First-principles data

PET-OMat-S (machine-learned potential) predicts that Ni3SeO6 (R3) (+1% biaxial strain in the (10-10) plane, other dimensions held) (remark: not the ground state) has an energy difference ΔE with respect to the unstrained lattice of 2.188 meV atom⁻¹ and an avg. in-plane stress (+ = tension) of 3.420 GPa.
PET-OMat-S (machine-learned potential) predicts that ordered Hf0.5Zr0.25Ti0.25N (Cm) (-0.8% biaxial strain in the (001) plane) has a cell volume per atom of 11.2 Å³ per atom.
DFT (PBEsol) predicts that ordered Ba0.5Sr0.5RuO3 (Amm2) has a cell volume per atom of 12.5 Å³ per atom.
DFT (PBEsol) gives kagome LuMn6Sn6 (spins alternating (0001) planes) a net magnetization of 0.00 μB per atom.
r2SCAN meta-GGA gives a two-dimensional structure of CrAsSe4 a net magnetization of 0.38 μB per atom.
MACE-MPA-0 (machine-learned potential) predicts that KLaZr2O6 (P4/mmm) has a Hill-averaged shear modulus GH of 79.35 GPa, an E_Hill of 205.0 GPa, an elastic stiffness coefficient c11 of 291.9 GPa, an elastic stiffness coefficient c12 of 82.65 GPa, an elastic stiffness coefficient c13 of 99.61 GPa and an elastic stiffness coefficient c33 of 334.3 GPa.
HSE06@PBE gives MgSiN2 (R3m) a calculated min. direct gap of 2.847 eV. Measurements on MgSiN2 (Pna21) find a smallest direct gap of 6.35 eV (film, optical transmittance).
DFT (PBEsol) gives MgSnAs2 (P3m1) an E_form of -0.21 eV/atom.
DFT-LDA predicts that Sn3Si5 (R3m) (+0.8% biaxial strain in the (0001) plane) has a lattice parameter a of 4.149 Å, a cell parameter along the c axis of 40.16 Å, a D_calc of 4.131 g cm⁻³, a mean NN distance of 2.436 Å, a minimum first-shell distance around Si of 2.329 Å and a distance from silicon to the furthest atom in its first coordination sphere of 2.586 Å.
GW (G0W0@PBE) predicts that wurtzite gallium phosphide (P63mc) (-1% biaxial strain in the (0001) plane) has a calculated min. direct gap of 2.202 eV. As measured, GaP (P63mc) has a band gap of 2.19 eV (nanostructure, film, 10 K, photoluminescence excitation).
r2SCAN meta-GGA gives lanthanum trihydride (LaH3) (Fm-3m) (-1% uniaxial strain along [110]) (remark: doubtful: the gap is so narrow that the bands may be crossed or inverted) a calculated min. direct gap of 0.212 eV. In the lab, unstrained LaH3 (Fm-3m) shows an optical gap of 1.87 eV.
DFT (PBE) gives SnOS (P213) a Hill-averaged shear modulus GH of 11.92 GPa, an E_Hill of 34.28 GPa, an elastic stiffness coefficient c11 of 103.6 GPa, an elastic stiffness coefficient c12 of 87.66 GPa, an elastic stiffness coefficient c44 of 15.61 GPa and an isotropic Poisson ratio (VRH) of 0.439.
PET-OMAD-S (machine-learned potential) gives WMo2 (P-3m1) (-1.2% uniaxial strain along [0001]) an energy difference ΔE with respect to the unstrained lattice of 1.722 meV atom⁻¹ and a longitudinal stress in uniaxial tension (+) or compression (−) of -3.085 GPa.
GW (G0W0@PBE) predicts that PbAs2O6 (P-31m) has a calculated min. direct gap of 4.622 eV.
DFT (PBE) predicts that Ga2AsBi (P3m1) (+2% uniaxial strain along [1-100], other dimensions held) has a calculated band gap of 0.00 eV.
DFT (PBEsol) gives Bi2RuFeO6 (R3) a cell volume per atom of 12.1 Å³ per atom.
GFN1-xTB (tight binding) gives ordered Si0.5Sn0.5 (P63mc) (+1% biaxial strain in the (0001) plane) (remark: without LO-TO splitting) a top zone-centre optical mode of 355 1/cm.
DFT (PBEsol) gives ordered GeSe0.25S0.75 (Pm-3m) a minimum optical phonon frequency ω_min at the Γ point (imaginary modes negative) of -96.82 1/cm.
PBEsol+U gives La2FeScO6 (P4/mmm) a calculated band gap of 0.00 eV.
PET-OMat-S (machine-learned potential) gives lithium niobate-type TiFeO3 (+0.75% biaxial strain in the (0001) plane) an energy difference ΔE with respect to the unstrained lattice of 1.048 meV atom⁻¹ and an avg. in-plane stress (+ = tension) of 2.134 GPa.
WC predicts that Pb5C3Ge2 (R3m) (at 2.5 GPa) has a near-Fermi-level density of states (DOS, window half-width ≈ 0.2 eV) of 0.291 states/eV per atom.
SevenNet-l3i5 (machine-learned potential) predicts that SnSi5Ge6 (P3m1) has a bulk modulus of 68 GPa.
PET-MAD-S 1.6 (machine-learned potential) predicts that ordered Sc0.5In0.5N (C2/m) (remark: without LO-TO splitting) has a top zone-centre optical mode of 612 1/cm.
DFT-LDA gives ZrTi2Zn2Sn2 (Fmmm) (-3% biaxial strain in the (010) plane, other dimensions held) (remark: doubtful: the average over energy may be far from the value at the Fermi level itself, and can even change the other way) a near-Fermi-level density of states (DOS, window half-width ≈ 0.2 eV) of 0.664 states/eV per atom.
PET-OMat-S (machine-learned potential) predicts that TiW4 (C2/m) has a Hill-averaged shear modulus GH of 89.94 GPa, an E_Hill of 241.0 GPa, an isotropic Poisson ratio (VRH) of 0.340, a longitudinal wave velocity of the polycrystalline aggregate of 4.790 km s⁻¹, a S-wave velocity of the polycrystalline material of 2.360 km s⁻¹ and a θD from the mean sound velocity of 312.4 K.
PET-OMat-S (machine-learned potential) gives Sn2FeNbO6 (Pmm2) a cell volume per atom of 14.4 Å³ per atom.
r2SCAN meta-GGA gives Cs3RbCo2O5 (C2/c) a maximum site-projected spin moment of 2.810 Bohr magnetons.
DFT (PBE) predicts that GaAlN2 (P3m1) (remark: without LO-TO splitting) has a top zone-centre optical mode of 794 1/cm.
SevenNet-l3i5 (machine-learned potential) predicts that SnSi2Ge3 (P3m1) (+0.5% uniaxial strain along [0001]) (remark: without LO-TO splitting) has a top zone-centre optical mode of 332 1/cm.
DFT-LDA predicts that TiSnSe4 (P-3m1) (remark: without LO-TO splitting) has a top zone-centre optical mode of 277 1/cm.
HSEsol predicts that Mg2SSe (P-4m2) has a calculated band gap of 3.72 eV.
DFT-LDA gives B2 W0.5Mo0.5 a S-wave velocity of the polycrystalline material of 3.070 km s⁻¹ and a θD from the mean sound velocity of 411.8 K.